Simulation summary

DFT (PBEsol) run on Ge3N4 (space group No. 220), neutral vacancy on the germanium sublattice, 28 atoms/cell (remark: doubtful) finished: largest atomic spin magnetic moment = 0.253 μ_B
DFT (PBE) run on Ge3Si3N8 (space group No. 6), neutral vacancy on the silicon sublattice (site 3 of 3), 28 atoms/cell finished: largest atomic spin magnetic moment = 0.863 μ_B
r2SCAN meta-GGA run on ilmenite TiNiO3 (remark: not the ground state) finished: largest atomic spin magnetic moment = 1.627 μ_B; vs measured: ordered moment 2.25 μB (powder, for Ni, neutron diffraction)
HSE06 hybrid DFT run on Fe2TaVO8 (space group Amm2) finished: largest atomic spin magnetic moment = 4.245 μ_B
DFT (PBE) run on InAl5N6 (space group No. 10), neutral vacancy on the aluminum sublattice (site 2 of 3), 24 atoms/cell finished: largest atomic spin magnetic moment = 0.162 μ_B
DFT (PBE) run on Hf2TiVO8 (space group Pm) finished: largest atomic spin magnetic moment = 0.940 μ_B
DFT (PBEsol) run on TiVO3 (space group R3c) (remark: not the ground state; doubtful: the moment doesn't fit the electron count, so bands are partly filled on this k-mesh) finished: largest atomic spin magnetic moment = 1.266 μ_B
r2SCAN meta-GGA run on Ge23AsSi8 (space group P3m1) (remark: doubtful) finished: largest atomic spin magnetic moment = 0.001 μ_B
DFT-LDA run on VCo2Sn (space group Fm-3m) finished: largest atomic spin magnetic moment = 0.896 μ_B
DFT-LDA run on FeTlCs2F6 (space group No. 225) finished: largest atomic spin magnetic moment = 4.078 μ_B
PBE+D3(BJ) run on MoVS3Te (space group Pm), sheet, 1 layer finished: largest atomic spin magnetic moment = 0.000 μ_B
PW91 run on Co2BaAs2 (101) (space group No. 139), 7.4 Å thick finished: largest atomic spin magnetic moment = 0.004 μ_B
DFT (PBEsol) run on MnS2 (space group Fd-3m), Cr substituting for Mn, 25% Cr finished: largest atomic spin magnetic moment = 2.679 μ_B
RPBE+D3 run on ZnMg3F8 (space group No. 47), neutral vacancy on the magnesium sublattice (site 3 of 3), 36 atoms/cell finished: largest atomic spin magnetic moment = 0.333 μ_B
DFT (PBEsol) run on MnO2, slab cut parallel to the (100) plane, around 9 Å in thickness (remark: not the ground state) finished: largest atomic spin magnetic moment = 2.739 μ_B
DFT (PBEsol) run on SnGeO4 (space group Cmmm), N substituting for O (next to 1 Ge and 2 Sn), 1 in 16 (remark: doubtful) finished: largest atomic spin magnetic moment = 0.535 μ_B
DFT (PBE) run on W4S7Se (space group No. 156), neutral vacancy on the tungsten sublattice (site 1 of 4), 48 atoms/cell finished: largest atomic spin magnetic moment = 0.000 μ_B
rVV10 run on TiFeI6 (space group R3), sheet, 1 layer finished: largest atomic spin magnetic moment = 3.426 μ_B
DFT (PBE) run on BaFeF4 (space group Cmc21) finished: largest atomic spin magnetic moment = 3.338 μ_B; vs measured: ordered moment 4.2 μB (for Fe)
PBE0 run on MoSSe (space group P-6m2), Sc substituting for Mo (next to 6 S), 1 in 8 finished: largest atomic spin magnetic moment = 0.217 μ_B
DFT (PBE) run on CaMnAsBi (space group I-4m2), under +3% of biaxial strain in the (001) plane (on the ordered crystal's own axes) finished: largest atomic spin magnetic moment = 3.585 μ_B
DFT (PBEsol) run on pyrochlore Mn2Y2O7 finished: largest atomic spin magnetic moment = 2.483 μ_B
DFT (PBEsol) run on Ag2Na3Cl5 (space group No. 71), neutral vacancy on the silver sublattice, 30 atoms/cell finished: largest atomic spin magnetic moment = 0.122 μ_B
DFT-LDA run on Bi2MnTe4 (space group No. 166) finished: largest atomic spin magnetic moment = 4.588 μ_B; vs measured: ordered moment 4.04 μB (for Mn, 10 K, neutron powder diffraction)
r²SCAN0 run on CdCl2-type NiCl2, atomically thin sheet, thickness of 2 layers finished: largest atomic spin magnetic moment = 1.724 μ_B
HSE06 hybrid DFT run on VInO3 (space group No. 155) finished: largest atomic spin magnetic moment = 1.570 μ_B
DFT-LDA run on NiIBr, sheet finished: largest atomic spin magnetic moment = 1.179 μ_B
RPBE run on Al3Ga5As8 (space group No. 156), neutral vacancy on the gallium sublattice (site 4 of 5), 48 atoms/cell finished: largest atomic spin magnetic moment = 0.250 μ_B
DFT (PBEsol) run on CoCuAl (space group F-43m) (remark: doubtful: two programs disagree under PBEsol) finished: largest atomic spin magnetic moment = 0.644 μ_B
r2SCAN meta-GGA run on MnSeO3 (100) (space group No. 62), 9.0 Å thick (remark: not the ground state) finished: largest atomic spin magnetic moment = 4.577 μ_B
HSE06 hybrid DFT run on MnBi2Se4 (space group P-1) (remark: not the ground state) finished: largest atomic spin magnetic moment = 4.421 μ_B; vs measured: MnBi2Se4 (C2/m): ordered moment 3.45 μB (single crystal, for Mn, 4.2 K, single-crystal neutron diffraction)
DFT (PBE) run on GeCrTe3, atomically thin sheet finished: largest atomic spin magnetic moment = 2.852 μ_B